Calculated properties

## HfWV2S8 [P2/m]
DFT-LDA results
density ρ: 5.891 g/cm^3
average nearest-neighbour interatomic distance: 2.327 Å
unit-cell edge length a: 5.987 Å
cell parameter along the b axis: 3.221 Å
lattice constant c: 10.53 Å
angle between the a and c axes of the conventional cell: 90.04 degrees

## RuSi2 (ruthenium silicide) [Fm-3m]
GGA-PBE results
density ρ: 5.709 g/cm^3
average nearest-neighbour interatomic distance: 2.458 Å
unit-cell edge length a: 5.677 Å
mean bond length between the Ru site and its 8 nearest neighbours: 2.458 Å

## NbTaCr2N2 [P4mm]
GGA-PBE results
remark: doubtful
density ρ: 10.02 g/cm^3
average nearest-neighbour interatomic distance: 2.084 Å
unit-cell edge length a: 3.020 Å
lattice constant c: 7.376 Å
mean bond length between the Ta site and its 5 nearest neighbours: 2.188 Å

## AuAg intermetallic [P-6m2]
GGA-PBE results
density ρ: 14.18 g/cm^3
average nearest-neighbour interatomic distance: 2.913 Å
unit-cell edge length a: 2.913 Å
lattice constant c: 4.856 Å
shortest distance between gold and a neighbouring atom: 2.913 Å

## ScCa2TaO6 (scandium calcium tantalum oxide) [Pmm2]
GGA-PBEsol results
density ρ: 5.119 g/cm^3
average nearest-neighbour interatomic distance: 2.019 Å
unit-cell edge length a: 3.962 Å
cell parameter along the b axis: 7.984 Å
lattice constant c: 4.124 Å
mean bond length between the Ca site and its 6 nearest neighbours: 2.523 Å

## ScAuSTe [R3m]
GGA-PBE results
density ρ: 5.992 g/cm^3
average nearest-neighbour interatomic distance: 2.532 Å
unit-cell edge length a: 4.294 Å
lattice constant c: 20.91 Å
mean first-shell distance at the Sc site: 2.399 Å

## BaPb2Ti3O9 (barium lead titanium oxide) [Cmmm]
r²SCAN results
density ρ: 7.487 g/cm^3
average nearest-neighbour interatomic distance: 2.137 Å
unit-cell edge length a: 5.600 Å
cell parameter along the b axis: 16.79 Å
lattice constant c: 3.960 Å
mean bond length between the Pb site and its 12 nearest neighbours: 2.794 Å

## Al2GaPAs2 [Imm2]
GGA-PBE results
density ρ: 3.725 g/cm^3
average nearest-neighbour interatomic distance: 2.418 Å
unit-cell edge length a: 4.003 Å
cell parameter along the b axis: 12.00 Å
lattice constant c: 5.653 Å
mean bond length between the Ga site and its 4 nearest neighbours: 2.450 Å

## Y2AlN3 [R3]
GGA-PBEsol results
density ρ: 4.600 g/cm^3
average nearest-neighbour interatomic distance: 2.037 Å
unit-cell edge length a: 6.329 Å
lattice constant c: 15.41 Å
mean bond length between the Y site and its 4 nearest neighbours: 2.244 Å

## LuFeC2 (lutetium iron carbide) [Amm2]
GGA-PBE results
density ρ: 9.099 g/cm^3
average nearest-neighbour interatomic distance: 1.820 Å
unit-cell edge length a: 3.479 Å
cell parameter along the b axis: 4.525 Å
lattice constant c: 5.908 Å
mean bond length between the Fe site and its 4 nearest neighbours: 1.946 Å
observed: a = 3.45, b = 4.528, c = 5.965 Å (polycrystal, powder diffraction, on the paper's own axes)

## IrSbSe [Pca2_1]
GGA-PBEsol results
density ρ: 11.02 g/cm^3
average nearest-neighbour interatomic distance: 2.547 Å
unit-cell edge length a: 6.190 Å
cell parameter along the b axis: 6.185 Å
lattice constant c: 6.185 Å
mean bond length between the Se site and its 4 nearest neighbours: 2.561 Å
observed: IrSbSe (pyrite type, P213): density = 11.04 g/cm³ (298 K, ordered, X-ray density)

## AgAuF4 (silver gold fluoride) [I4/mcm]
GGA-PBE results
density ρ: 6.645 g/cm^3
unit-cell edge length a: 5.899 Å
lattice constant c: 10.94 Å
mean bond length between the Ag site and its 8 nearest neighbours: 2.572 Å
observed: a = 5.791, c = 10.817 Å (diffraction)